Calculated properties

Cu1 Pt1 Sr1 Zn1 (space group R3m) | HSE06 hybrid DFT | calculated energy gap 0.00 eV
Ga1 Hf4 In1 (space group C2/m) | r2SCAN meta-GGA | atomic volume 20.6 Å³ per atom
Au2 Ge1 Sr1 Te4 (space group I222) | DFT (PBEsol) | ρ 7.391 g/cm³ | mean nearest-neighbour distance 2.740 Å | lattice parameter a 7.328 Å | lattice constant b 7.697 Å | unit-cell parameter c 8.481 Å | mean distance between the tellurium site and the 2 closest atoms 2.640 Å
Cr1 Cs1 O2 (space group Fd-3m) | DFT (PBEsol) | net magnetic moment μ 0.75 μB/atom
Pt6 Se7 Te1 (space group Cm) | HSEsol | electronic density of states near the Fermi level (within about 0.4 eV) 0.265 states/eV per atom
Ti2FeN (space group P63/mmc) | r2SCAN meta-GGA | net magnetic moment μ 0.28 μB/atom
Pb3 Si2 Sn5 (space group Imm2), -1.5% biaxial strain in the (010) plane | r2SCAN meta-GGA | atomic volume 33.1 Å³ per atom
Al1 Ga1 N4 Sc2 (space group I-4), +3% uniaxial strain along [110] | evGW0@r²SCAN | calculated energy gap 4.18 eV
4H-Ag (space group P63/mmc), -1% uniaxial strain along [0001] | DFT (PBEsol) | electronic density of states near the Fermi level (within about 0.2 eV) 0.271 states/eV per atom | mean Fermi speed 13.65 10⁵ m/s
Hf2 N3 W2 (space group Imm2), -2% biaxial strain in the (010) plane | DFT (PBEsol) | atomic volume 11.4 Å³ per atom
anorpiment (As₂S₃) (space group P-1), at 1 GPa | r²SCAN+D3(BJ) | atomic volume 23.4 Å³ per atom; vs measured: As2S3 (P-1) at ambient pressure: volume = 24.42 Å³/atom (diffraction)
Mo1 Nb1 Se6 W1 (space group Cm) | rev-vdW-DF2 | electronic density of states near the Fermi level (within about 0.2 eV) 0.420 states/eV per atom